Computed values

Calculations on Li12MoN8Te (P-4m2) with DFT-PBEsol yield a hole effective mass (harmonic mean over directions) of 2.309 m_0.

Calculations on 21R-CSi with PET-MAD-S 1.6+D3(BJ) (machine-learned potential) yield a ΔEf of -0.36 eV atom⁻¹. Experimentally, CSi (cubic, beta, F-43m) has a formation enthalpy of -65.3 kJ/mol (298.15 K).

Calculations on Sb2Se2Te (R-3m) with PBE+D3(BJ) yield a calculated direct band gap of 0.152 eV.

Calculations on O4TaY (P-4m2) with GW (G0W0@PBE) yield a calculated direct band gap of 4.238 eV. When O4TaY (C2/c) is measured, the band gap is 5.0 eV (transmittance).

With revPBE+D3(BJ), we obtain for BrClLi2 (P3m1) (+2% biaxial strain parallel to (0001)) a total (electronic + ionic) dielectric constant of 4.7.

Calculations on PtSiTi (F-43m) with DFT-PBEsol yield an average volume per atom of 16.6 Å³ per atom.

With DFT-PBEsol, we obtain for cubic AgO3Ta (-2% biaxial strain parallel to (001)) (remark: without LO-TO splitting) a highest-frequency Γ mode without LO–TO splitting of 649 cm^-1.

With RPBE, we obtain for a two-dimensional crystal of MoReS4 a calculated energy gap of 0.00 eV.

With DFT-PBE, we obtain for BaClHfSi (R3m) a D_calc of 5.845 g/cm3, a mean nearest-neighbour distance of 2.845 angstrom, a cell parameter a of 4.079 angstrom, a c-axis lattice parameter of 22.44 angstrom and a mean distance d_avg of the 3 nearest atoms from the Si site of 2.638 angstrom.

With DFT-PBEsol, we obtain for Zn2Al3 (C2/m) a cell parameter a of 9.283 angstrom, a lattice constant b of 2.804 angstrom, a c-axis lattice parameter of 6.901 angstrom, a D_calc of 4.526 g/cm3, a mean nearest-neighbour distance of 2.778 angstrom and a β (conventional cell) of 120.1 °.

With DFT-PBEsol, we obtain for AlCs2H6In (Fm-3m) a D_calc of 4.280 g/cm3, a mean nearest-neighbour distance of 2.121 angstrom, a cell parameter a of 8.626 angstrom and a mean distance d_avg of the 6 nearest atoms from the In site of 2.520 angstrom.

With DFT-PBEsol, we obtain for Co3NiSi4 (R3) (-0.75% biaxial strain parallel to (0001)) a cell parameter a of 6.169 angstrom, a c-axis lattice parameter of 7.694 angstrom, a D_calc of 6.834 g/cm3, a mean nearest-neighbour distance of 2.296 angstrom, a shortest center-to-vertex distance in the Si coordination polyhedron of 2.286 angstrom and a maximum first-shell bond length around silicon of 2.736 angstrom.

Calculations on AgMo (P2_1/m) with DFT-PBEsol yield an average volume per atom of 16.0 Å³ per atom.

Calculations on NiSi (P6_3/mmc) with LAK (remark: doubtful: it includes the strain energy of another functional's geometry) yield a ΔEf of 0.16 eV atom⁻¹. Measurements on NiSi (Pnma) find a formation enthalpy of -86.3 kJ/mol.

Calculations on WP (P63/mmc) with PW91 yield a density of states N(E) averaged over approximately EF ± 0.2 eV of 0.393 states/eV per atom, a ⟨vF⟩ of 6.551 10⁵ m/s and a ΔE relative to the WC-type structure of 67.18 meV/atom.

Calculations on Al16Pb7V6 (Fm-3m) with DFT-PBE yield a ΔEf of 0.39 eV atom⁻¹.

With r2SCAN+D4, we obtain for AgHF2 (R-3m) (remark: doubtful) a hole effective mass (harmonic mean over directions) of 6.364 m_0.

Calculations on Al6Co2Ni (P-3m1) with PET-OMat-S (machine-learned potential) yield an average volume per atom of 15.1 Å³ per atom.

With DFT-PBE, we obtain for Hf2ZrS6 (Immm) a density of states N(E) averaged over approximately EF ± 0.2 eV of 0.178 states/eV per atom.

Calculations on cubic O3W (+0.5% biaxial strain parallel to (001)) with PET-OMat-S (machine-learned potential) yield a wavenumber of the lowest-lying optical phonon at the Brillouin zone centre (negative if imaginary) of -28.36 cm^-1.

With DFT-PBEsol, we obtain for BaMgHfZrO6 (Pmmm) a conduction-band effective mass of 0.38 m_0.

With EAM (force field), we obtain for Mo3W (P-1) a B0 of 292 GPa.

Calculations on YLuSe2F2 (R-3m) (+1.6% biaxial strain in the (0001) plane) with DFT-PBE (remark: without LO-TO splitting) yield a highest-frequency Γ mode without LO–TO splitting of 405 cm^-1.

With DFT-r2SCAN, we obtain for LaNaO6Zr2 (P4/mmm) (under 12 GPa) a conduction-band effective mass of 0.59 m_0.

Calculations on a two-dimensional crystal of SSeSn with HSE06@PBE (remark: doubtful) yield a CBM depth below vacuum of 5.12 eV.

Calculations on a two-dimensional crystal of BSb (in-plane εxx = εyy = +1%) with HSE06@PBE yield a calculated direct band gap of 0.599 eV.

With DFT-r2SCAN, we obtain for B1 PbS a polycrystalline Poisson's ratio ν (Hill average) of 0.265, a longitudinal wave velocity of the polycrystalline aggregate of 3.686 km/s, a speed of sound (shear waves, polycrystal) of 2.084 km/s and a Debye temperature from elastic constants of 231.0 K. As measured, it has a Poisson's ratio of 0.28 (galena, isotropic mean value for mineral), a longitudinal speed of sound of 3460 m/s (NaCl type), a transverse speed of sound of 1910 m/s (NaCl type) and a Debye temperature of 227 K (200 K, calorimetric).

With DFT (LDA), we obtain for Al2GaInN4 (P-42m) (uniaxial [001] strain of +1.6%) a conduction-band effective mass of 0.21 m_0.

Calculations on BaO6SrTi2 (P4/mmm) with DFT-PBEsol yield a conduction-band effective mass of 0.55 m_0.

With DFT-PBEsol, we obtain for CoFe7 (Im-3m) a total magnetic moment per atom of 2.20 μB per atom.

Calculations on In2PSb (P-4m2) with DFT (LDA) yield a B0 of 56 GPa.

Calculations on zincblende CGe with WC yield a calculated direct band gap of 3.743 eV.